Computed values

With vdW-DF-cx, we obtain for a (11-20) slab of TiNiSi₄ (R-3m, #166) (7.3 Å film) a computed bandgap energy of 0.00 eV.

Calculations on a thin film exposing the (11-20) face of ordered Cd₀.₅Zn₀.₅ (about 9 Å thick, with Ag for the outermost Cd) with GGA-PBE yield a computed bandgap energy of 0.00 eV.

Calculations on IrCo₂Ni (Pmmm, #47) with GGA-PBE (remark: not the ground state) yield a computed bandgap energy of 0.00 eV.

With DFT-LDA, we obtain for a two-dimensional crystal of Ge₃SSeTe (P3m1, #156) (3 layers) a computed bandgap energy of 0.00 eV.

With GW (G₀W₀@PBEsol), we obtain for Na₂TiWO₆ (R3, #146) a computed bandgap energy of 3.72 eV.

Calculations on a (100) slab of matlockite-type SrFCl (10.4 Å film) with r2SCAN+D3(BJ)-ATM+SOC yield a computed bandgap energy of 5.94 eV.

When bulk PbF2 (CaF2 type, Fm-3m) is measured, the band gap is 5.0 eV (approximate). With r2SCAN meta-GGA, we obtain for a (001) slab of PbF₂ (P4₁2₁2, #92) (12.1 Å film) a computed bandgap energy of 4.71 eV.

Experiment gives bulk Sb2SeTe2 (R-3m) a band gap of 0.34 eV (296 K, optical transmission). With HSEsol, we obtain for a two-dimensional crystal of tetradymite-type Sb₂SeTe₂ (1 layer) a computed bandgap energy of 0.96 eV.

With HSE06 hybrid DFT, we obtain for Al₂CO (R3m, #160) a computed bandgap energy of 0.31 eV.

With GGA-PBE, we obtain for a (100) slab of MoRuAl₄ (Cmmm, #65) (9.1 Å film) a computed bandgap energy of 0.00 eV.

With GGA-PBEsol, we obtain for the (010) surface of Ge5C3 (Cm) (5.0 Å film) a computed bandgap energy of 0.63 eV.

With PBE0@PBE, we obtain for a two-dimensional crystal of Sn₃ZnO₄ (I4mm, #107) (2 layers) a computed bandgap energy of 2.94 eV.

When bulk MgO (rock salt, Fm-3m) is measured, the band gap is 7.7 eV. Calculations on the (001) surface of MgO (Fm-3m) (10.5 Å film) with GGA-PBE yield a computed bandgap energy of 3.53 eV.

Measurements on CuAu3 (Pm-3m) find a band gap of 0 eV (ordered L1_2, metallic, no gap). Calculations on L12 CuAu₃ with GGA-PBE yield a computed bandgap energy of 0.00 eV.

Experiment gives bulk LiNbO3 (R3c) an optical gap of 3.7 eV (single crystal). Calculations on a (001) slab of LiNbO₃ (C2/c, #15) (19.6 Å film) with PBE0@PBE yield a computed bandgap energy of 5.19 eV.

With PBE+D3, we obtain for Zn₆TeS₂Se₃ (C2, #5) a computed bandgap energy of 1.31 eV.

In the lab, bulk As2S3 (monoclinic, P21/c) shows a band gap of 2.5 eV. With HSE06@PBE, we obtain for a sheet of As2S3 (P-1) (1 layer) a computed bandgap energy of 3.14 eV.

Calculations on SnGeS₂Se₂ (Pm, #6) with LDA+SOC (remark: doubtful: the gap is so narrow that the bands may be crossed or inverted) yield a computed bandgap energy of 0.13 eV.

Calculations on a (010) slab of AlTaN₂O (Cc, #9) (6.1 Å film) with B3LYP yield a computed bandgap energy of 2.59 eV.

With revPBE, we obtain for a (111) slab of Cs₂GeCl₆ (Fm-3m, #225) (17.7 Å film) a computed bandgap energy of 2.26 eV.

Experiment gives bulk PbWO4 (I41/a) a band gap of 4.7 eV (thermoluminescence and photocurrent). Calculations on a (001) slab of scheelite-type PbWO₄ (6.1 Å film) with GGA-PBEsol yield a computed bandgap energy of 3.52 eV.

With HSE06@PBE, we obtain for In3AlGaP5 (Cm) a computed bandgap energy of 1.95 eV.

Calculations on a two-dimensional crystal of ordered In₀.₇₅Ga₀.₂₅S with HSE06@PBE yield a computed bandgap energy of 2.79 eV.

With GGA-PBEsol, we obtain for the (101) surface of Pt2Si (I4/mmm) (16.4 Å film) a computed bandgap energy of 0.00 eV.